With HSEsol, we obtain for YHfZr6Cu4 in I4mm a near-Fermi-level density of states (DOS, window half-width ≈ 0.4 eV) of 0.450 states/eV per atom.
Calculations on Sr2VO3 in C2/m with PBEsol+SOC yield a magnetic moment of 0.0 μB/atom.
Calculations on IrRu7 in Fm-3m (strained +1.5% in shear between [110] and [001]) with r²SCAN yield a near-Fermi-level density of states (DOS, window half-width ≈ 0.2 eV) of 0.966 states/eV per atom, a ΔE vs. the undeformed cell of 2.613 meV atom⁻¹ and a tangential stress of 4.032 GPa.
With GGA-PBEsol, we obtain for InGa4AlN6 in P3 (-1% strain applied along the [0001] axis) an onset energy of strong light absorption (abs. coeff. 10/μm) of 3.426 eV, a R(589 nm) of 21.18 %, a n at 589 nm of 2.665, an Im(ñ) at 589 nm of 0.303, a n at 193 nm of 2.610 and an Im(ñ) at 193 nm of 1.422.
Calculations on Pb3MnBi2O9 in P-3m1 (on the lattice of Ba3MnBi2O9) with r²SCAN yield a mean nearest-neighbor separation of 2.175 angstrom and a mean bond length between the Pb site and its 12 nearest neighbours of 2.974 angstrom.
Calculations on Sr2BiSbO4BrCl in Pm (under 4 GPa pressure) with PET-OMat-S+D3(BJ) (machine-learned potential) yield a volume per atom of 20 A^3/atom.
Calculations on Pb3CdBi in P21/m with GGA-PBEsol yield a volumetric mass density of 10.84 g/cm^3, a mean nearest-neighbor separation of 3.220 angstrom, a cell parameter a of 4.903 angstrom, a cell length b of 4.663 angstrom, a c of 12.79 angstrom and a β (conventional cell) of 98.59 °.
Calculations on Cd5ZnS5Te in P3m1 with MACE-MPA-0 (machine-learned potential) yield an E_f of -0.6 eV atom⁻¹.
With PBEsol+D3, we obtain for InB6As7 in R3 a volume per atom of 15 A^3/atom.
When EuPtGe3 (I4mm) is measured, the volume is 20.05 Å³/atom (293 K, diffraction). Calculations on EuPtGe3 in I4mm with GGA-PBEsol yield a volume per atom of 20 A^3/atom.
Measurements on unstrained La3CuGeS7 (P63) find a band gap of 2.57 eV. Calculations on La3CuGeS7 in P63 (on the lattice of La3CuPbS7) with HSE yield a theoretical bandgap of 2.9 eV.
Calculations on CsBaAs in P-62m with GGA-PBEsol yield a wavenumber of the lowest-lying optical phonon at the Brillouin zone centre (negative if imaginary) of -50.01 cm^-1.
Calculations on CeSF in P4/nmm with r²SCAN yield a near-Fermi-level density of states (DOS, window half-width ≈ 0.2 eV) of 1.667 states/eV per atom, a spin polarization near the Fermi level of 99.67 % and a highest spin magnetic moment among all atomic sites of 0.968 μ_B.
Calculations on CrPt5 in P4/mmm ((001) biaxial strain, ε = -0.5%) with vdW-DF2 (remark: doubtful) yield a volume per atom of 16 A^3/atom.
Calculations on ZnSnSeTe in I-4m2 with MACE-MPA-0 (machine-learned potential) yield an E_f of -0.3 eV atom⁻¹.
When VPt3 (I4/mmm) is measured, the volume is 14.58 Å³/atom (diffraction). Calculations on D022 VPt3 in I4/mmm with r²SCAN yield a volume per atom of 15 A^3/atom.
Measurements on Sc2S3 (Fddd) find a band gap of 2.8 eV. Calculations on Sc2S3 in Fddd with MS-PBEl yield a theoretical direct band gap of 1.525 eV.
Calculations on K2CaSnSe4 in P2/m with optPBE-vdW yield a volume per atom of 30 A^3/atom.
Calculations on TaTi2S2Se4 in Cm (on the lattice of TaSn2S2Se4) with PBEsol+DMFT yield a largest lasting magnetic moment of any d shell in the paramagnetic regime of 0.374 μ_B, a highest instantaneous on-site magnetic moment of the d electrons of 1.482 μ_B and an effective mass enhancement of 1.307.
Calculations on Y2Pd4In3 in P-3m1 with SevenNet-l3i5 (machine-learned potential) yield a volume per atom of 20 A^3/atom.
Calculations on Pd2PtGa2 in C2 with LDA yield a near-Fermi-level density of states (DOS, window half-width ≈ 0.2 eV) of 0.201 states/eV per atom.
With MACE-MPA-0 (machine-learned potential), we obtain for Ru2Rh4CoCu in C222 a wavenumber of the lowest-lying optical phonon at the Brillouin zone centre (negative if imaginary) of 97.72 cm^-1.
With HSE, we obtain for ordered Mg0.8Zn0.2S in R3m a theoretical bandgap of 3.9 eV.
With LDA, we obtain for InAl3N2As2 in Cm (at 6 GPa) a near-Fermi-level density of states (DOS, window half-width ≈ 0.2 eV) of 0.056 states/eV per atom.
Calculations on Y4Zn3Ga in R-3m (+3.6% axial strain along [1-100] at fixed cross-section) with PET-OMat-S (machine-learned potential) yield a ΔE vs. the undeformed cell of 9.500 meV atom⁻¹ and a tension-positive uniaxial stress of 3.533 GPa.
Calculations on TlPbBr3 in Pnma with B1WC yield a theoretical direct band gap of 3.575 eV.
Calculations on C12H20CoN2O12 in C2/m with PBEsol+DMFT yield a theoretical bandgap of 2.0 eV.
Calculations on Zr6RuRh in I4/mmm with r²SCAN yield a cell parameter a of 4.660 angstrom, a c of 14.85 angstrom, a volumetric mass density of 7.735 g/cm^3, a mean nearest-neighbor separation of 2.908 angstrom, a distance from zirconium to the closest atom in its first coordination shell of 2.835 angstrom and a longest Zr bond length in the first coordination shell of 3.726 angstrom.
With RPA@r²SCAN, we obtain for SnGeO4 in I-4 an E_f of -1.6 eV atom⁻¹.
With GGA-PBEsol, we obtain for MgCdZn4Se6 in P3m1 (-2.25% axial strain along [1-100] at fixed cross-section) a theoretical direct band gap of 0.870 eV.
Calculations on C3H3IN2O3 in P21/m (at 1.5 GPa) with r²SCAN+D3(BJ) yield a theoretical bandgap of 2.8 eV.
Calculations on BeTl2SnTe4 in Fmm2 with GGA-PBEsol yield an E_f of -0.2 eV atom⁻¹.